According to r²SCAN+rVV10, CaMg(HAsO₄)₂·2H₂O (P1̄, no. 2) has a calculated direct gap Eg^dir of 4.91 eV. According to HSE06, Li₃Ce₂USe₆ (C2/m, no. 12) has a calculated direct gap Eg^dir of 1.01 eV. At the HSE06 level, FeTaO₄ (Pbcn, no. 60) shows a calculated direct gap Eg^dir of 3.61 eV and a calculated SOC-corrected band gap of 3.46 eV. According to HSE06, Pb2VCl6 (R-3) has a calculated direct gap Eg^dir of 2.54 eV and a calculated SOC-corrected band gap of 1.98 eV. At the HSE06 level, SrMgGe (P4/nmm, no. 129) shows a calculated direct gap Eg^dir of 0.20 eV and a calculated SOC-corrected band gap of 0.00 eV. According to HSE06, Rb3FeS3 (Cmce) has a calculated direct gap Eg^dir of 2.80 eV. According to HSE06, BiZnO₂Cl (P2₁/m, no. 11) has a calculated direct gap Eg^dir of 5.08 eV, a calculated SOC-corrected band gap of 4.29 eV and a calculated minimum vertical band gap in the presence of SOC of 4.63 eV. According to HSE06, Na₂ThPuF₈ (I4̄m2, no. 119) has a calculated direct gap Eg^dir of 0.83 eV. At the HSE06 level, LaTiNbO6 (P-31c) shows a calculated direct gap Eg^dir of 5.12 eV and a calculated SOC-corrected band gap of 5.04 eV. At the HSE06 level, LaBr₃ (Cmcm, no. 63) shows a calculated direct gap Eg^dir of 4.06 eV, a calculated SOC-corrected band gap of 3.70 eV and a calculated minimum vertical band gap in the presence of SOC of 4.00 eV. As measured, LaBr3 (P63/m) has a band gap of 5.9 eV. According to HSE06, Ba₂ZnAsP (Pmmn, no. 59) has a calculated direct gap Eg^dir of 0.70 eV and a calculated SOC-corrected band gap of 0.63 eV. According to HSE06, Na3Sc2SbTe6 (C2/m) has a calculated direct gap Eg^dir of 2.23 eV, a calculated SOC-corrected band gap of 1.88 eV and a calculated minimum vertical band gap in the presence of SOC of 2.06 eV. According to HSE06, BaMgZnV₂O₈ (Iba2, no. 45) has a calculated direct gap Eg^dir of 4.84 eV and a calculated SOC-corrected band gap of 4.80 eV. According to r2SCAN, spinel Y2MgS4 (Fd-3m) has a calculated direct gap Eg^dir of 2.27 eV. At the HSE06 level, BaAcNpO6 (P-31c) shows a calculated direct gap Eg^dir of 3.10 eV, a calculated SOC-corrected band gap of 2.75 eV and a calculated minimum vertical band gap in the presence of SOC of 2.77 eV. According to HSE06, C₁₀H₈N₂O₂ (C2/c, no. 15) has a calculated direct gap Eg^dir of 3.70 eV and a calculated SOC-corrected band gap of 3.69 eV.